Computed values

compound & space group & case & measured & functional & remark & result \\
\hline
AlMg3Pt4 & I4/mmm, tetragonal & - & - & SevenNet-0 (machine-learned potential) & - & incompressibility 139 GPa \\
GeInTe3 & P-31m, trigonal & +0.5% equibiaxial strain in (0001) & - & TASK & - & calculated E_gap 1.20 eV \\
cubic cesium lead bromide & - & -0.5% uniaxial strain parallel to [110] & - & GGA-PBEsol & - & calculated E_gap 1.36 eV \\
Hf2La2O5Se2 & I4/mmm, tetragonal & +1.5% equibiaxial strain in (001) & - & TASK & - & calculated E_gap 3.08 eV \\
corundum-type indium oxide & - & shear strain of +6.75% between the [1-100] and [11-20] directions & unstrained In2O3 (bixbyite, Ia-3): band gap 2.93 eV & HSE & - & calculated minimum vertical band gap 2.665 eV; strain energy E_s 13.26 meV per atom; τ 4.911 GPa \\
MoTa3W2 & Cmmm, orthorhombic & +0.5% equibiaxial strain in (100) & - & r²SCAN & - & longest W bond length in the first coordination shell 2.812 Å; out-of-plane strain normal to (100) -0.669 % \\
Hf3Au & P4/mmm & - & - & HSE & - & calculated E_gap 0.00 eV \\
CuF8Ni2Sr & Cmmm, orthorhombic & - & - & r²SCAN & - & ΔE_f -2.56 eV atom⁻¹ \\
KN6Rb & I422, tetragonal & - & - & GGA-PBEsol & - & cell parameter a 6.173 Å; lattice parameter c 7.269 Å; density ρ 2.501 g/cm3; mean distance to the closest neighbouring atom 1.642 Å \\
F6TlU & R-3, rhombohedral & - & - & HSE & doubtful: it includes the strain energy of another functional's geometry & ΔE_f -3.42 eV atom⁻¹ \\
Au3Hg2In3Se8 & P-4, tetragonal & - & - & TASK & - & calculated E_gap 0.00 eV \\
BiSbTe3 & - & 2D slab, uniaxially strained by +4% along a shortest lattice vector & - & LDA & - & VBM depth below vacuum 5.36 eV \\
CrRe4Si3 & I4/mcm, tetragonal & - & - & r²SCAN & - & density ρ 13.96 g/cm3; mean distance to the closest neighbouring atom 2.449 Å; cell parameter a 9.406 Å; lattice parameter c 4.736 Å; mean bond length between the Re site and its 15 nearest neighbours 2.803 Å \\
C7HfNb3Ta3 & R3m, rhombohedral & - & - & SevenNet-0 (machine-learned potential) & without LO-TO splitting & ω_max(Γ) 639 cm⁻¹ \\
Al4Co4NiRu & P4/mmm, tetragonal & - & - & GGA-PBEsol & - & average DOS within approximately ±0.2 eV of the Fermi level 0.752 states/eV per atom; degree of spin polarisation around E_F -37.45 %; maximum local spin moment 0.938 μ_B \\
tetragonal strontium nickel tungstate & - & under uniaxial strain of +2% in the [001] direction, other dimensions fixed & unstrained Sr2NiWO6 (I4/m): band gap 3.17 eV (powder, diffuse reflectance) & GGA-PBEsol & - & calculated E_gap 0.74 eV \\
TaNb2WC4 & R-3m & R-3m order with 20% unlike pairs & - & HSE & - & average DOS within approximately ±0.4 eV of the Fermi level 0.302 states/eV per atom \\
C7H8S & P2_1, monoclinic & under 4 GPa & - & DD-r2SCANH & - & calculated minimum vertical band gap 5.756 eV \\
As2Ga3LiSe2 & P-4m2, tetragonal & - & - & GGA-PBEsol & doubtful & static relative permittivity 12.1 \\
Y3Tl & Pm-3m & - & - & LDA & - & average DOS within approximately ±0.2 eV of the Fermi level 1.350 states/eV per atom; average v_F 2.550 10⁵ m/s \\
AgSr5 & P4/mmm, tetragonal & - & - & PET-MAD-S 1.6 (machine-learned potential) & - & incompressibility 14 GPa \\
NbMnAl & P63/mmc & spins alternating (0001) planes & - & r²SCAN & - & V/N 15.9 Å³/atom \\
MoPd4Ti & C2/m, monoclinic & - & - & GGA-PBEsol & - & density ρ 10.81 g/cm3; mean distance to the closest neighbouring atom 2.722 Å; cell parameter a 4.733 Å; lattice parameter b 8.255 Å; lattice parameter c 4.739 Å; β angle of the conventional unit cell 109.2 degrees \\
O6Se2Zr & P-3m1, trigonal & +1.5% equibiaxial strain in (0001) & - & HSE06+D3 & doubtful: it relaxed to a cell whose proportions differ from the given one's by over 8% & calculated minimum vertical band gap 5.589 eV; hole conductivity effective mass (directional harmonic mean) 1.805 m0; strain energy E_s 3.966 meV per atom; mean in-plane stress (negative in compression) 2.559 GPa \\